ZnSnO3 (R32), started as R3 by rigid-ion Morse (force field) => mean atomic volume 11.1 Å^3/atom
GePt2SiTi2 (R3m), +1% equibiaxial strain in (11-20) by PET-MAD-S 1.6+D3(BJ) (machine-learned potential) => mean atomic volume 17.1 Å^3/atom
CaPb2Sb2 (I4/mmm), at 4 GPa by PBEsol => mean atomic volume 29.1 Å^3/atom
Na2MgCd (P63/mmc) by PBE => mean atomic volume 28.4 Å^3/atom
MoN2Zr (P-6m2) by PBEsol => mean atomic volume 10.7 Å^3/atom
AuAg (Imma) by EAM (force field) => mean atomic volume 16.7 Å^3/atom
TaNbB2 (Amm2), +3% uniaxial strain along [100] by PBE => mean atomic volume 11.7 Å^3/atom
Al2AuCoGa2 (R-3m) by PBE => mean atomic volume 17.2 Å^3/atom
NbPI (P-6m2) by rev-vdW-DF2 => mean atomic volume 25.2 Å^3/atom
AlAsPSc (Cc) by PET-OMat-S (machine-learned potential) => mean atomic volume 24.8 Å^3/atom
Ag2TaNbO6 (R3), at 6 GPa by SevenNet-l3i5 (machine-learned potential) => mean atomic volume 12.2 Å^3/atom
Co3GeRuSi3 (R3), +1.5% equibiaxial strain in (0001) by PET-OMat-S (machine-learned potential) => mean atomic volume 12.1 Å^3/atom
CoMnP (P-62m) by MACE-MPA-0 (machine-learned potential) => mean atomic volume 11.2 Å^3/atom; vs lab value: CoMnP (Pnma): volume = 11.68 Å³/atom (diffraction)
Cd5SeTe4 (R3m) by LDA => mean atomic volume 31.4 Å^3/atom
BiCd3P (Cmme) by SevenNet-0 (machine-learned potential) (remark: doubtful: it relaxed to a cell whose proportions differ from the given one's by over 8%) => mean atomic volume 26.9 Å^3/atom
rock-salt MgO, +1.5% [110] uniaxial strain by PBE => mean atomic volume 9.7 Å^3/atom; vs lab value: unstrained MgO (Fm-3m): volume = 9.33 Å³/atom (298 K, diffraction)
Cl4CuSc (Cmmm), at 6 GPa by PBEsol => mean atomic volume 19.3 Å^3/atom
AlGaO6Sc2 (P-6m2), +0.75% equibiaxial strain in (10-10) by PBEsol => mean atomic volume 10.8 Å^3/atom
Co3Ir4Ru (P2) by PET-OMat-S (machine-learned potential) => mean atomic volume 13.2 Å^3/atom
B20 CoGe (P213) by PET-OMat-S (machine-learned potential) => mean atomic volume 12.5 Å^3/atom
BaO9Sr2Ti3 (P4/mmm), +0.8% equibiaxial strain in (001) by rigid-ion Morse (force field) => mean atomic volume 12.4 Å^3/atom
NbO6Sr2Zr (P4/m) by PBEsol => mean atomic volume 13.3 Å^3/atom
Au4In3Sn (Pmm2), -1.5% biaxial strain in the (010) plane by PET-OMat-S (machine-learned potential) => mean atomic volume 21.8 Å^3/atom
SiTh (P63/mmc), -1.5% [0001] uniaxial strain by LDA => mean atomic volume 31.8 Å^3/atom; vs lab value: unstrained SiTh (Pnma): volume = 24.08 Å³/atom (diffraction)